Calculated properties

LaPt<sub>4</sub>Si (Cmmm, #65), lattice fixed to that of LaNi<sub>4</sub>Si
functional: PBEsol
DOS near E<sub>F</sub> (about ±0.2 eV): 0.416 states/eV per atom

Ni<sub>2</sub>In<sub>3</sub> (P-3m1, #164)
functional: HSE06
DOS near E<sub>F</sub> (about ±0.2 eV): 0.262 states/eV per atom

LaLi3Al2 (P6/mmm), +1% uniaxial strain along [11-20], other dimensions held
functional: PBEsol
remark: doubtful: the cells may differ in a second way, such as a distortion that only some of them made, so their differences needn't come from the stated change
DOS near E<sub>F</sub> (about ±0.2 eV): 0.730 states/eV per atom

Nb6AlGa (Pm-3)
functional: HSE06
DOS near E<sub>F</sub> (about ±0.2 eV): 0.869 states/eV per atom

VTe2 (P63mc), at 2 GPa
functional: LDA
DOS near E<sub>F</sub> (about ±0.2 eV): 0.910 states/eV per atom

Nb2MnIr2NiAl2 (P-4m2)
functional: BLYP
DOS near E<sub>F</sub> (about ±0.2 eV): 0.573 states/eV per atom

Pd<sub>7</sub>Ge (Fm-3m, #225)
functional: WC
DOS near E<sub>F</sub> (about ±0.2 eV): 1.327 states/eV per atom

Y<sub>5</sub>SbBi<sub>4</sub> (I4/m, #87)
functional: WC
DOS near E<sub>F</sub> (about ±0.2 eV): 0.156 states/eV per atom

NbMoCr<sub>2</sub>C<sub>2</sub> (Pm, #6)
functional: rMS-RPBEl
DOS near E<sub>F</sub> (about ±0.2 eV): 0.766 states/eV per atom

NpAsSe (P4/nmm, #129)
functional: OFR2
DOS near E<sub>F</sub> (about ±0.2 eV): 0.946 states/eV per atom
near-E<sub>F</sub> spin polarization: 83.16 %
largest local spin magnetic moment μ<sub>spin</sub>: 3.614 Bohr magnetons

Y<sub>4</sub>Sb<sub>3</sub>S (Pmm2, #25), +1.5% biaxial (100) strain at constant perpendicular cell length
functional: r2SCAN
DOS near E<sub>F</sub> (about ±0.2 eV): 0.352 states/eV per atom
E<sub>strained</sub> − E<sub>unstrained</sub>: 6.350 meV/atom
average in-plane normal stress (+ tensile, − compressive): 2.337 GPa

rhombohedral bismuth (R-3m, #166), +1% biaxial strain parallel to (10-10)
functional: HSE06
DOS near E<sub>F</sub> (about ±0.2 eV): 0.048 states/eV per atom

KBiSe<sub>2</sub> (P4/mbm, #127), lattice fixed to that of KAuSe<sub>2</sub>
functional: MS1
DOS near E<sub>F</sub> (about ±0.2 eV): 0.629 states/eV per atom

GeSiC<sub>2</sub> (R3m, #160)
functional: TASK
DOS near E<sub>F</sub> (about ±0.2 eV): 0.149 states/eV per atom

Pd<sub>4</sub>Ag<sub>2</sub>AlZn (P4/mmm, #123)
functional: PBEsol
DOS near E<sub>F</sub> (about ±0.2 eV): 0.266 states/eV per atom
modulus of rigidity (Hill average): 57.32 GPa
Young's modulus (Voigt–Reuss–Hill average): 153.6 GPa
C<sub>11</sub>: 227.6 GPa
C<sub>12</sub>: 109.9 GPa
C<sub>13</sub>: 143.0 GPa

LaCoPtSi<sub>2</sub> (P4/nmm, #129), FM
functional: PBEsol
DOS near E<sub>F</sub> (about ±0.2 eV): 0.571 states/eV per atom
near-E<sub>F</sub> spin polarization: 14.44 %
largest local spin magnetic moment μ<sub>spin</sub>: 0.481 Bohr magnetons

LaCoSi<sub>2</sub> (Cmcm, #63)
functional: PBEsol
DOS near E<sub>F</sub> (about ±0.2 eV): 0.583 states/eV per atom
near-E<sub>F</sub> spin polarization: 21.51 %
largest local spin magnetic moment μ<sub>spin</sub>: 0.426 Bohr magnetons

Ta<sub>6</sub>W (R-3, #148)
functional: PBEsol
DOS near E<sub>F</sub> (about ±0.2 eV): 1.108 states/eV per atom

CaCo<sub>5</sub> (P6/mmm, #191), shear strain of +1.2% between the [11-20] and [1-100] directions
functional: r2SCAN
remark: doubtful: the cells may be in different spin or electronic states, so their differences needn't come from the stated change
DOS near E<sub>F</sub> (about ±0.2 eV): 0.970 states/eV per atom
near-E<sub>F</sub> spin polarization: -79.17 %
largest local spin magnetic moment μ<sub>spin</sub>: 1.831 Bohr magnetons

CoPt<sub>6</sub>In (P4/mmm, #123)
functional: LDA
remark: not the ground state
DOS near E<sub>F</sub> (about ±0.2 eV): 1.240 states/eV per atom
near-E<sub>F</sub> spin polarization: -29.02 %
largest local spin magnetic moment μ<sub>spin</sub>: 1.889 Bohr magnetons

Mn<sub>3</sub>Pt (Pm-3n, #223), spin-parallel state
functional: PBEsol
remark: doubtful: the average over energy may be far from the value at the Fermi level itself, and can even change the other way
DOS near E<sub>F</sub> (about ±0.2 eV): 1.451 states/eV per atom

cubic perovskite LaCuO<sub>3</sub>, pressurized to 8 GPa
functional: PBEsol+SOC
DOS near E<sub>F</sub> (about ±0.2 eV): 0.220 states/eV per atom

BaLaPt (P4/nmm, #129), lattice fixed to that of BaCaPt
functional: LDA
remark: doubtful
DOS near E<sub>F</sub> (about ±0.2 eV): 1.068 states/eV per atom

C38-type manganese aluminum germanide, -2.25% biaxial strain parallel to (001)
functional: HSE06
DOS near E<sub>F</sub> (about ±0.2 eV): 0.349 states/eV per atom
near-E<sub>F</sub> spin polarization: -22.32 %
largest local spin magnetic moment μ<sub>spin</sub>: 3.182 Bohr magnetons
measured: unstrained MnAlGe (Cu2Sb type, P4/nmm): ordered moment 1.7 μB (for Mn, M(I) site)

L11 PtCu, -1.6% biaxial strain parallel to (10-10)
functional: PBEsol
DOS near E<sub>F</sub> (about ±0.2 eV): 0.434 states/eV per atom
average Fermi velocity: 7.217 10⁵ m/s
E<sub>strained</sub> − E<sub>unstrained</sub>: 8.804 meV/atom
average in-plane normal stress (+ tensile, − compressive): -6.455 GPa

Mg4Pt3Zn (P4/mmm)
functional: AM05
DOS near E<sub>F</sub> (about ±0.2 eV): 0.281 states/eV per atom

Au<sub>2</sub>CuSn<sub>4</sub> (C2/m, #12), +1.5% biaxial strain parallel to (010)
functional: r2SCAN
DOS near E<sub>F</sub> (about ±0.2 eV): 0.331 states/eV per atom
average in-plane normal stress (+ tensile, − compressive): 1.623 GPa

Ti4InN2S (P-6m2), +1.2% biaxial strain in the (11-20) plane
functional: r2SCAN+SOC
DOS near E<sub>F</sub> (about ±0.2 eV): 0.537 states/eV per atom

D019 Fe<sub>3</sub>Ga, spin-parallel state
functional: LDA (VWN)
DOS near E<sub>F</sub> (about ±0.2 eV): 0.876 states/eV per atom
near-E<sub>F</sub> spin polarization: 21.12 %
largest local spin magnetic moment μ<sub>spin</sub>: 2.048 Bohr magnetons
measured: Fe3Ga (Fm-3m): ordered moment 1.7 μB (for Fe)

Ca5Sc3 (Cmmm)
functional: LDA
DOS near E<sub>F</sub> (about ±0.2 eV): 1.960 states/eV per atom

Sc<sub>4</sub>AuHgC<sub>2</sub> (P-6m2, #187)
functional: MS-B86bl
DOS near E<sub>F</sub> (about ±0.2 eV): 0.717 states/eV per atom

V<sub>3</sub>Cr<sub>3</sub>Ge<sub>2</sub> (R32, #155)
functional: r2SCAN
DOS near E<sub>F</sub> (about ±0.2 eV): 0.472 states/eV per atom